* TiAl2 (Cmcm): PET-OMAD-S (machine-learned potential) incompressibility 98 GPa
* ZrVN2 (R-3m): PBEsol incompressibility 289 GPa
* α-Mg: r2SCAN incompressibility 40 GPa; vs experiment: bulk modulus = 35.6 GPa (isothermal)
* ordered Sc0.5In0.5N (P4/mmm): PET-MAD-S 1.6 (machine-learned potential) incompressibility 195 GPa
* zinc-blende SiGe (F-43m), +1% biaxial strain in the (001) plane: PBEsol incompressibility 77 GPa
* rock-salt TaC (Fm-3m), at 6 GPa: PBEsol incompressibility 372 GPa; vs experiment: TaC (Fm-3m) at ambient pressure: bulk modulus = 330 GPa
* rocksalt ScN (Fm-3m), at p = 1.5 GPa: PET-OMAD-S (machine-learned potential) incompressibility 198 GPa; vs experiment: ScN (Fm-3m): bulk modulus = 221 GPa (powder, synchrotron XRD in a diamond anvil cell to 53.9 GPa)
* TiMoAlC (P63mc): MACE-MPA-0 (machine-learned potential) incompressibility 196 GPa
* NbRuNiSi2 (I-4m2): PET-OMAD-S (machine-learned potential) incompressibility 204 GPa
* CaCd2Sb2 (P-3m1): PBEsol incompressibility 45 GPa
* Ta2NbCN2 (Amm2): r2SCAN incompressibility 306 GPa
* TaWMo2 (Fm-3m): PBEsol incompressibility 276 GPa
* ordered Cs0.75Rb0.25Br (Pm-3m): PBEsol incompressibility 13 GPa
* TiSiC2 (P-4m2): PBE incompressibility 186 GPa
* ordered SrSe0.75S0.25 (Pm-3m): PET-OMAD-S (machine-learned potential) incompressibility 48 GPa
* CsCl-type CsBr (Pm-3m): PBEsol incompressibility 16 GPa; vs experiment: bulk modulus = 15.92 GPa
* MoSiC2 (R3m): PBEsol incompressibility 224 GPa
* WSiC2 (P3m1): PET-MAD-S 1.6 (machine-learned potential) incompressibility 242 GPa
* WRu2Al (Fm-3m): r2SCAN incompressibility 275 GPa
* ordered Sc0.5Al0.5N (R-3m): LDA incompressibility 248 GPa
* Tc (Fm-3m): PET-OMAD-S (machine-learned potential) incompressibility 266 GPa; vs experiment: Tc (hcp, P63/mmc): bulk modulus = 281 GPa (polycrystal, 298 K)
* cubic BAs, under biaxial strain of -1.2% in the (110) plane: PBEsol incompressibility 153 GPa; vs experiment: unstrained BAs (cubic, F-43m): bulk modulus = 148 GPa
* Al4P3N (R3m): PET-MAD-S 1.6 (machine-learned potential) incompressibility 96 GPa
* RuNiSi2 (P4/mmm): PBEsol incompressibility 237 GPa
* cristobalite-type BPO4, under biaxial strain of +2% in the (100) plane: PBEsol incompressibility 50 GPa; vs experiment: BPO4 (I-4): bulk modulus = 56 GPa (powder, high-pressure X-ray diffraction)
* face-centered cubic Ir: LDA incompressibility 407 GPa; vs experiment: bulk modulus = 355 GPa (fcc)
* WC-type VN (P-6m2): PET-OMAD-S (machine-learned potential) incompressibility 310 GPa; vs experiment: VN (Fm-3m): bulk modulus = 268 GPa (single crystal, film, Voigt-Reuss-Hill average of measured single-crystal elastic constants)
* rock-salt RbF (Fm-3m): PBE incompressibility 25 GPa; vs experiment: bulk modulus = 26.2 GPa (NaCl structure, 298 K, adiabatic)
* InAl2AsSb2 (I-4m2): PET-OMAD-S+D3(BJ) (machine-learned potential) incompressibility 57 GPa
* ordered TaAs0.25P0.75 (C2): PET-OMAD-S (machine-learned potential) incompressibility 197 GPa
* zincblende InP, at p = 8 GPa: PBEsol incompressibility 102 GPa; vs experiment: InP (F-43m) at ambient pressure: bulk modulus = 71.1 GPa
* K2CdCl4 (I4/mmm): PBEsol incompressibility 23 GPa